Computed values

According to r2SCAN+U, O3-sodium cobalt oxide (temperature: 300) has a c-axis lattice thermal conductivity at 300 K from the Boltzmann transport equation with r2SCAN+U of 16.12 W/mK. When NaCoO2 (R-3m) is measured, the thermal conductivity is 37 W/(m K) (in the basal plane, 300 K).